Simulation summary

r2SCAN run on YScTe2 (R-3m) finished: volume = 27 Å³ per atom
r²SCAN+rVV10 run on silver tetrachloroaurate (AgAuCl4) (I4/mcm) finished: volume = 23 Å³ per atom [observed: AgAuCl4 (C2/c): volume = 24.88 Å³/atom (diffraction)]
PBEsol run on BaSb4Te3 (P4/mmm) finished: volume = 33 Å³ per atom
r2SCAN run on CaAgSb (P-62m) finished: volume = 25 Å³ per atom [observed: CaAgSb (Pnma): volume = 24.75 Å³/atom (diffraction)]
r²SCAN+rVV10 run on BaPb3Cl8 (Pm-3m) finished: volume = 29 Å³ per atom
r2SCAN run on Hf2N2S (Immm) finished: volume = 17 Å³ per atom
r2SCAN run on Rh2H3 (P-3m1) finished: volume = 7 Å³ per atom
HSE06 run on Ba3GeO (P6_3/m) finished: volume = 31 Å³ per atom